Computed values

| formula | space group | system | functional | result | experimental value |
|---|---|---|---|---|---|
| KClF2 | P4/mmm, tetragonal | - | r2SCAN meta-GGA | computed band gap 2.81 eV | - |
| K2PdClF3 | P1, triclinic | - | r2SCAN meta-GGA | calculated density 3.13 g cm⁻³; formation energy with respect to competing phases 29 meV per atom; cohesive energy Ec 3.56 eV per atom | - |
| Mn-Rh-Pt-Zn compound MnRhPtZn | F-43m, cubic | - | r2SCAN meta-GGA | computed band gap 0.00 eV | - |
| CuTeCl | C2 | - | r2SCAN+rVV10 | magnetic moment 0.00 μB per atom | - |
| ZrOS | R-3m, rhombohedral | compare: structure | PBEsol against the same structure | PBEsol energy relative to the lower-energy structure in its trial report 74 meV per atom | - |
| CaCO3 | P6_322, hexagonal | - | PET-MAD, harmonic (on a structure that the potential relaxed and DFT didn't) | lowest zone-center optical phonon frequency (MLIP, imaginary shown as negative) 112 1/cm; highest Γ-point phonon frequency without LO-TO splitting (machine-learning potential) 1419 1/cm; lowest vibrational wavenumber among modes that double the unit cell (machine-learned force field, negative when imaginary) 52 1/cm; MLIP minimum phonon frequency ω_min (negative if imaginary, otherwise 0) 0 1/cm; maximum phonon frequency (machine-learning potential) 1548 1/cm; first moment of the normalised phonon DOS from a machine-learned potential 538 1/cm | CaCO3 (Pnma): highest zone-centre phonon = 1575 cm⁻¹ (298 K, Raman spectroscopy) |
| Ir-Be-Al compound Ir2BeAl | Fm-3m, cubic | - | r2SCAN meta-GGA | calculated density 14.30 g cm⁻³; formation energy with respect to competing phases 23 meV per atom; cohesive energy Ec 6.24 eV per atom; N(EF) 0.21 per eV per atom | - |
| Zr-Fe-Ni compound ZrFeNi4 | F-43m, cubic | - | r2SCAN meta-GGA | maximum atomic magnetic moment μ_max 3.24 Bohr magnetons; saturation magnetization 0.65 T; absolute spin polarisation at the Fermi level 32 %; lowest energy among non-FM spin configurations, referenced to FM 133 meV per magnetic atom | - |
| rubidium gold antimonide (Rb3Au3Sb2) | R-3m, rhombohedral | - | r2SCAN meta-GGA | calculated density 6.73 g cm⁻³; formation energy with respect to competing phases -34 meV per atom; cohesive energy Ec 2.75 eV per atom | - |
| LiAl(SO4)2 | P-4, tetragonal | - | GW (G0W0 from r2SCAN) | computed band gap 10.04 eV | - |
| Ta5C3S4 | P3m1 | - | DFT (PBE) | calculated density 9.00 g cm⁻³; formation energy with respect to competing phases 50 meV per atom; cohesive energy Ec 7.21 eV per atom; N(EF) 0.37 per eV per atom | - |
| mercury cadmium selenide (Hg3CdSe4) | I-42m, tetragonal | - | r2SCAN+rVV10 | magnetic moment 0.00 μB per atom | - |